{"compound": "ordered Ba0.5Ca0.5TiO3", "space_group": "#99", "system": "+1.5% biaxial strain in the (001) plane", "method": "MS2", "calculated band gap [eV]": 2.06}
{"compound": "alpha-iron(II) sulphate", "system": "spins alternating (010) planes", "method": "PBE", "mass density [g cm⁻³]": 3.482, "mean nearest-neighbour distance [Å]": 1.580, "measured": "FeSO4 (α, CrVO4 type, Cmcm): density = 3.65 g/cm³ (powder, X-ray density)"}
{"compound": "wurtzite magnesium telluride", "system": "-1.2% biaxial strain in the (0001) plane", "method": "PBE", "cell volume per atom [A^3/atom]": 33.9, "measured": "unstrained MgTe (P63mc): volume = 33.00 Å³/atom (diffraction)"}
{"compound": "CGeSi2", "space_group": "#156", "method": "LDA", "cell volume per atom [A^3/atom]": 14.5}
{"compound": "O4Sc2Zn", "space_group": "#227", "method": "LDA", "effective mass of electrons [m_e]": 0.43}
{"compound": "TaNbS5", "space_group": "P2/m", "method": "PBEsol", "mean distance between the S site and its first-shell neighbors [Å]": 2.316}
{"compound": "C14 Laves phase Fe2Ti", "space_group": "#194", "method": "EAM (force field)", "cell volume per atom [A^3/atom]": 13.3, "measured": "volume = 13.00 Å³/atom (diffraction)"}
{"compound": "ordered K0.5Li0.5TaO3", "space_group": "#155", "method": "PBE", "cell volume per atom [A^3/atom]": 12.3}
{"compound": "CsCl-type CoTi", "method": "LDA", "remark": "doubtful", "cell volume per atom [A^3/atom]": 12.2}
{"compound": "Al2Fe3Mo3", "space_group": "#166", "method": "MACE-MPA-0 (machine-learned potential)", "cell volume per atom [A^3/atom]": 13.4}
{"compound": "TaTi3Si4", "space_group": "Pmmm", "system": "+4.5% biaxial strain in the (001) plane", "method": "PBEsol", "cell volume per atom [A^3/atom]": 15.1}
{"compound": "S3Se5Sn3Ti", "space_group": "#6", "method": "PBE+D3(BJ)", "formation energy [eV atom⁻¹]": -0.58}